{"compound": "orthorhombic sodium hydroxide", "system": "shear strain of +5.4% between the [100] and [010] directions", "method": "GGA-PBE", "mean distance to the nearest neighbour [Å]": 1.426, "shortest distance from O to its first shell of neighbours [Å]": 0.973, "longest distance from O to its first shell of neighbours [Å]": 0.973}
{"compound": "SiSn", "space_group": "P3m1", "system": "-1% biaxial strain in the (11-20) plane", "method": "LAK", "density of states within about 0.2 eV of the Fermi level [states/eV per atom]": 0.127}
{"compound": "intermetallic IrCu7", "space_group": "No. 123", "system": "-0.75% [110] uniaxial strain", "method": "SevenNet-l3i5 (machine-learned potential)", "volume [Å³/atom]": 12.3}
{"compound": "CuPt-type In0.5Ga0.5P", "method": "WC", "volume [Å³/atom]": 22.9}
{"compound": "ordered GeS1.5Se0.5", "space_group": "No. 156", "system": "cell parameters taken from Ti2S3Se", "method": "rev-vdW-DF2", "density of states within about 0.2 eV of the Fermi level [states/eV per atom]": 0.184}
{"compound": "InAl2P3", "space_group": "Imm2", "method": "HSE06@PBE", "computed band gap [eV]": 2.25}
{"compound": "zinc-blende ZnTe", "method": "r²SCAN", "formation energy [eV/atom]": -0.56, "experimental value": "formation enthalpy = -30 kcal/mol (298 K)"}
{"compound": "LaNiC2", "space_group": "Amm2", "method": "GGA-PBE", "volume [Å³/atom]": 14.1}
{"compound": "In2GaSb3 (indium gallium antimonide)", "space_group": "No. 8", "method": "GGA-PBE", "remark": "doubtful: it includes the strain energy of another functional's geometry", "formation energy [eV/atom]": -0.11}
{"compound": "Sc5InN6 (scandium indium nitride)", "space_group": "No. 10", "system": "+2% axial strain along [010] at fixed cross-section", "method": "GGA-PBE", "mean distance to the nearest neighbour [Å]": 2.253, "shortest distance from N to its first shell of neighbours [Å]": 2.214, "longest distance from N to its first shell of neighbours [Å]": 2.345}
{"compound": "ordered Ga0.6Al0.4Sb", "space_group": "No. 160", "system": "ε_biax = +4.5% in the (0001) plane, all other strains zero", "method": "GGA-PBE", "energy relative to the unstrained cell [meV/atom]": 38.57, "mean in-plane stress, positive in tension [GPa]": 4.174}
{"compound": "intermetallic ReRu3", "space_group": "No. 194", "system": "ε_biax = +2.25% in the (10-10) plane, all other strains zero", "method": "GGA-PBEsol", "mean distance to the nearest neighbour [Å]": 2.694, "shortest distance from Ru to its first shell of neighbours [Å]": 2.691, "longest distance from Ru to its first shell of neighbours [Å]": 2.785}
{"compound": "ordered In0.75Ga0.25P", "space_group": "No. 38", "method": "GGA-PBEsol", "longest distance from P to its first shell of neighbours [Å]": 2.563}
{"compound": "Ga5P4As", "space_group": "R3m", "system": "+0.8% uniaxial strain along [1-100]", "method": "GGA-PBEsol", "hole mass (harmonic mean over directions) [m_e]": 0.191, "energy relative to the unstrained cell [meV/atom]": 0.541, "uniaxial stress, positive in tension [GPa]": 1.054}
{"compound": "CrFeCl4", "space_group": "Cm", "method": "LDA", "net magnetic moment [μB/atom]": 1.31}
{"compound": "YGa2AlN4", "space_group": "Pm", "method": "GGA-PBEsol", "volume [Å³/atom]": 12.6}
{"compound": "InGa3Al2N6", "space_group": "Cm", "system": "-1% uniaxial strain along [010]", "method": "GGA-PBEsol", "mean electron effective mass [m_e]": 0.19}
{"compound": "Nb6AlSiC4", "space_group": "P-6m2", "method": "GGA-PBEsol", "volume [Å³/atom]": 13.0}
{"compound": "K2TeBr3I3", "space_group": "No. 160", "method": "GGA-PBEsol", "formation energy [eV/atom]": -1.03}
{"compound": "L12 PdFe3", "space_group": "No. 221", "system": "under 3 GPa pressure", "method": "PW91", "net magnetic moment [μB/atom]": 2.10}
{"compound": "VFeB (vanadium iron boride)", "space_group": "No. 51", "method": "GGA-PBE", "largest spin moment on one atom [μB]": 0.910}
{"compound": "intermetallic YGaTl", "space_group": "No. 189", "method": "GGA-PBEsol", "density [g/cm³]": 8.790, "mean distance to the nearest neighbour [Å]": 2.847, "lattice constant a [Å]": 7.499, "lattice constant c [Å]": 4.224, "mean distance from the Tl site to its 4 nearest neighbours [Å]": 2.846}
{"compound": "LaScTa2O8 (lanthanum scandium tantalum oxide)", "space_group": "No. 8", "method": "GGA-PBE", "hole mass (harmonic mean over directions) [m_e]": 4.133}
{"compound": "intermetallic MnFe2Ni3", "space_group": "No. 12", "method": "GGA-PBEsol", "shortest distance from Fe to its first shell of neighbours [Å]": 2.420, "longest distance from Fe to its first shell of neighbours [Å]": 2.521}
{"compound": "rutile hafnium oxide", "system": "(001) biaxial strain, ε = -0.8%", "method": "GGA-PBEsol", "mean electron effective mass [m_e]": 0.74}
{"compound": "BiRuFe2O6 (bismuth ruthenium iron oxide)", "space_group": "No. 146", "method": "r²SCAN", "largest spin moment on one atom [μB]": 3.726}
{"compound": "Mg2CdPAs", "space_group": "P3m1", "system": "-1.2% biaxial strain in the (0001) plane", "method": "SevenNet-l3i5 (machine-learned potential)", "remark": "without LO-TO splitting", "highest zone-center phonon frequency [cm-1]": 302}
{"compound": "PbScO3", "space_group": "Pm-3m", "method": "GGA-PBEsol", "remark": "doubtful", "density of states within about 0.4 eV of the Fermi level [states/eV per atom]": 0.807}
{"compound": "FeCaOS", "space_group": "No. 47", "method": "MACE-MPA-0 (machine-learned potential)", "volume [Å³/atom]": 18.3, "experimental value": "FeCaOS (P63mc): volume = 17.29 Å³/atom (293 K, diffraction)"}
{"compound": "HfSi2O6", "space_group": "No. 5", "method": "GGA-PBE", "hole mass (harmonic mean over directions) [m_e]": 3.941}
{"compound": "t-tellurium", "method": "PET-MAD-S 1.6 (machine-learned potential)", "remark": "doubtful: it relaxed to a cell whose proportions differ from the given one's by over 8%", "volume [Å³/atom]": 36.5, "experimental value": "volume = 34.00 Å³/atom (diffraction)"}
{"compound": "HgMnS2 (mercury manganese sulfide)", "space_group": "No. 8", "method": "GGA-PBE", "lattice constant a [Å]": 6.970, "lattice constant b [Å]": 4.091, "lattice constant c [Å]": 6.701, "density [g/cm³]": 5.556, "mean distance to the nearest neighbour [Å]": 2.436, "β of the conventional cell [°]": 90.63}